DFT results

With r²SCAN, we obtain for BaAl2O4 in C2 a volume per atom of 14.9 Å³ per atom. Experiment gives BaAl2O4 (P6322) a volume of 14.82 Å³/atom (diffraction).

Calculations on Ba₂PI in P3̄m1, No. 164 with PBEsol yield a calculated direct band gap of 1.307 eV.

With r²SCAN, we obtain for HgZn₃S₃Te in R3m, No. 160 (+1.6% strain applied along the [11̄00] axis) a volume per atom of 23.1 Å³ per atom.

With r²SCAN, we obtain for Ta₂WSiC₄ in P3m1, No. 156 (under biaxial strain of -0.8% in the (0001) plane) a density of states N(E) averaged over approximately EF ± 0.2 eV of 0.451 states/eV per atom, an elastic strain energy of 1.710 meV atom⁻¹ and an average in-plane stress (σxx + σyy)/2 (tensile > 0) of -2.831 GPa.